Compound, Symmetry, Case, experiment, Theory, Remark, Result
hexagonal AgAsCa, "P-62m, hexagonal", (0001) in-plane biaxial strain of +0.8%, -, LDA+SOC, doubtful: the gap is so narrow that the bands may be crossed or inverted, computed band gap 0.1 eV
orthorhombic Mo₅W₃, "Cmm2, orthorhombic", "under uniaxial strain of +3.6% in the [100] direction, other dimensions fixed", -, r2SCAN meta-GGA, -, density of states N(E) averaged over approximately E_F ± 0.2 eV 0.561 states/eV per atom; energy relative to the unstrained structure 28.57 meV per atom; stress along the uniaxial loading direction (positive for tension) 16.13 GPa
PbZnSSe, P3m1, -, -, rev-vdW-DF2, -, ΔH_f -0.5 eV per atom
rhombohedral SeTeZn₂, "R3m, rhombohedral", "under uniaxial strain of +2% in the [0001] direction, other dimensions fixed", -, DFT (PBEsol), -, min. optical phonon freq. at Γ (imag. as negative) 48.05 cm⁻¹
Hf₃Se₄SnTe₄, -, free-standing 2D crystal, -, DFT-LDA, doubtful, density of states N(E) averaged over approximately E_F ± 0.2 eV 0.207 states/eV per atom
ferroelectric lithium tantalate, -, (0001) in-plane biaxial strain of +2.4%, "unstrained LiTaO3 (R3c): static permittivity = 46 (real part, pyroelectric detector material)", DFT (PBE), -, static ε_r 54
rhombohedral AlGaPSb, "R3m, rhombohedral", -, -, SevenNet-l3i5 (machine-learned potential), -, B_0 54 GPa
InGa3Se3S, P3m1, "+2% biaxial strain in the (0001) plane, other dimensions held", -, rev-vdW-DF2, doubtful: the gap is so narrow that the bands may be inverted, electron effective mass 0.09 mₑ
monoclinic Al₄GaP₄Sb, "Cm, monoclinic", (001) in-plane biaxial strain of -4.5%, -, DFT (PBE), doubtful: the gap is so narrow that the bands may be crossed or inverted, computed direct band gap 0.486 eV
PtPdNi2Ge4, Pm, -3.6% uniaxial strain along [010], -, DFT (PBEsol), -, a-axis lattice constant 5.629 Å; lattice parameter b 3.438 Å; cell parameter along the c axis 6.023 Å; mass density 10.11 g/cm^3; ⟨d_NN⟩ 2.408 Å; d_min(Pt–first shell) 2.410 Å
orthorhombic Hg₃Mg₂O₅, "Imm2, orthorhombic", -, -, SevenNet-l3i5 (machine-learned potential), -, ΔH_f -1.1 eV per atom
rhombohedral CaNi₄O₈, "R-3m, rhombohedral", -, -, PET-OMat-S (machine-learned potential), -, volume 12 Å^3/atom
monoclinic Al₄In₄NP₇, "Cm, monoclinic", cell parameters taken from Ga₄Al₄NP₇, -, DFT (PBE), doubtful: the result may have an error that comes from the set-up or the analysis, mean first-shell distance ⟨R⟩ for the In site 2.396 Å
ZnCr2O4, Fd-3m, +1.2% biaxial strain in the (001) plane, unstrained ZnCr2O4 (Fd-3m): density = 5290 kg/m³, DFT (PBEsol), not the ground state, mass density 5.364 g/cm^3; ⟨d_NN⟩ 1.979 Å; d_min(Zn–first shell) 1.979 Å; first-shell Zn bond distance (max.) 1.979 Å; lattice strain perpendicular to the (001) planes -1.355 %
high tridymite (silica), -, (11-20) in-plane biaxial strain of -1%, -, PET-OMAD-S (machine-learned potential), -, energy relative to the unstrained structure 2.364 meV per atom; average in-plane stress (tensile positive) -2.191 GPa
tetragonal CrMoNi₂, "P4/mmm, tetragonal", -, -, WC, doubtful: it includes the strain energy of another functional's geometry, ΔH_f 0.1 eV per atom
beta-brass (CuZn), "Pm-3m, cubic", under 7.5 GPa, -, PET-OMAD-S (machine-learned potential), without LO-TO splitting, ω_max(Γ) 231 cm⁻¹
tetragonal Ge₂Zn₃, "P4/mbm, tetragonal", under 4 GPa, -, DFT (PBEsol), -, computed band gap 0.0 eV
trigonal tellurium, "P3₁21, trigonal", "under uniaxial strain of +2.4% in the [1-100] direction, other dimensions fixed", -, MACE-MPA-0+D3(BJ) (machine-learned potential), doubtful: it relaxed to a cell whose proportions differ from the given one's by over 8%, energy relative to the unstrained structure 3.216 meV per atom; stress along the uniaxial loading direction (positive for tension) 1.352 GPa
trigonal Ag₅InO₆P, "P312, trigonal", -, -, DFT (PBEsol), -, mass density 7.976 g/cm^3; ⟨d_NN⟩ 1.985 Å; a-axis lattice constant 5.449 Å; cell parameter along the c axis 6.326 Å; average P-site bond length (6 nearest neighbors) 1.753 Å
platinum, -, -, volume = 15.08 Å³/atom (diffraction), DFT (PBEsol), -, volume 15 Å^3/atom
As2O5, Fdd2, -, As2O5 (P212121): volume = 12.07 Å³/atom (diffraction), PBE+D3, -, volume 15 Å^3/atom
Ruddlesden–Popper O₇Sr₃V₂, -, +2% uniaxial deformation along [001], -, DFT (PBE), -, density of states N(E) averaged over approximately E_F ± 0.4 eV 0.308 states/eV per atom
trigonal Fe₃NiPtRu, "P3m1, trigonal", -, -, DFT (PBE), not the ground state; doubtful: it includes the strain energy of another functional's geometry, ΔH_f 0.1 eV per atom